DFT results

r2SCAN+rVV10 predicts that Ni₂TaTeSe (Pnma) has a volume of 18 Å³/atom.
r2SCAN+rVV10 predicts that a (001)-oriented surface of Au₂CuSr₃ (Pnma) has a work function of 2.9 eV.
DFT-r2SCAN predicts that Tc₄CeP₂ (P4₂/mnm) has a volume of 16 Å³/atom.
DFT-r2SCAN gives the (001) surface of Ti5N4 (I4/m) a surface energy of 1.6 J/m2.
G0W0 from r2SCAN (with r2SCAN's spin-orbit coupling added) gives BaLi₂SiS₄ (I4̄2m) a calculated least direct gap by G0W0 with spin-orbit coupling of 4.65 eV and a calculated excess of the least direct gap over the band gap by G0W0 with spin-orbit coupling of 0.00 eV.
DFT-r2SCAN gives VNiAl (P4mm) (remark: the magnetic order is undecided) a magnetic moment of 0.2 μB/atom.
DFT (LDA) predicts that AlWSi (P3₂12) has a magnetic moment of 0.0 μB/atom.
RPBE predicts that a (011)-oriented surface of orthorhombic Fe₃B (Pnma) has an adsorption energy of H by RPBE of -0.62 eV.
DFT (LDA) predicts that a (100)-oriented surface of PbGe₇ (P4̄3m) has a work function of 4.5 eV.
r2SCAN+rVV10 predicts that Ruddlesden-Popper PbBa₂O₄ has a shear modulus of 49 GPa and a Young's modulus of 126 GPa.
DFT-r2SCAN gives In₂Ca₃As₄ (Pnnm) a formation energy of -1.0 eV/atom.
DFT-r2SCAN gives V64ZnSi31C32 (P-6m2) a formation energy of -0.6 eV/atom.
DFT-r2SCAN gives an isolated Ti impurity in C49 ZrSi₂ a heat of solution of Ti of -1.35 eV, a heat of solution of Ti at saturation of 0.29 eV and a change of volume by one atom of Ti of -6.1 Å³.
Experimentally, Y2C (R-3m) has a volume of 22.71 Å³/atom (diffraction). DFT-r2SCAN predicts that Y2C electride (R-3m) (no spin) has a volume of 23 Å³/atom.
r2SCAN+U gives V₄MnNiO₁₂ (C2) a volume of 14 Å³/atom.
DFT-PBEsol gives Ta3Cr3N (Fd-3m) (compare: mixture) a volume in PBEsol of 13.00 Å³ per atom, a formation energy in PBEsol of -0.514 eV per atom and a largest moment on an atom in PBEsol of 0.00 μB.
When Sb2Te2Se (R-3m) is measured, the band gap is 0.34 eV (296 K, optical transmission). DFT-HSE06 predicts that tetradymite-type Sb₂Te₂Se has a calculated band gap of 0.2 eV.
r2SCAN+rVV10 predicts that the (001) surface of stannite Cu2HgGeTe4 (I-42m) has an ionization potential of 4.8 eV.
DFT-r2SCAN gives baddeleyite-type NbON (P2₁/c) a density of 6.35 g/cm³, an energy above competing phases of -68 meV/atom and a cohesive energy of 6.68 eV/atom.
DFT-r2SCAN gives a neutral nickel vacancy in Ni₃Dy₂Si₅ (Ibam) (Ni-rich) a formation energy of 2.1 eV.
DFT-HSE06 gives Mo₂Zn₂Li₂O₉ (P3̄c1) a formation energy of -1.9 eV/atom.
As measured, Sr2Sb2O7 (Imma) has a band gap of 4.0 eV (weberite). r2SCAN+rVV10 gives Sr2Sb2O7 (Imma) a calculated band gap of 2.3 eV.
r2SCAN+rVV10 gives Zn₂TeS (P4̄m2) a bulk modulus of 64 GPa.
DFT-r2SCAN predicts that CdTl₂Te₂ (C2/c) (no spin) has a volume of 36 Å³/atom.
Experimentally, Zr2Se (Pnnm) has a volume of 19.91 Å³/atom (diffraction). r2SCAN+rVV10 predicts that Zr₂Se (P6₃/mmc) has a volume of 22 Å³/atom.
the study of adsorption in HSE06 (starting from r2SCAN's structures) predicts that a (110)-oriented surface of GaZnAgTe₃ (C222₁) has an adsorption energy of S by HSE06 of 0.79 eV.
DFT-r2SCAN gives the (110) surface of SrLaAuSi3 (Fmmm) a work function of 3.5 eV.
r2SCAN+rVV10 gives a (403̄)-oriented surface of Nb₄Ru₂PdTe₁₂ (C2/m) a work function of 5.2 eV.
DFT-r2SCAN gives interstitial helium in Zn₂Cd₂Te₃Se (C2) a binding energy of one added He atom of -0.42 eV, a volume that one added He atom takes up of 4.1 Å³ and a change of the cell's net moment with one He atom added of 0.00 μB.
RPBE gives a (001)-oriented surface of Ga₂BiTe₃ (Immm) a surface energy of 0.1 J/m2.
r2SCAN+D4 gives BiTiH (P4/nmm) a volume of 17 Å³/atom.
DFT-r2SCAN gives Ti₈Sb (I4/mmm) a bulk modulus of 117 GPa.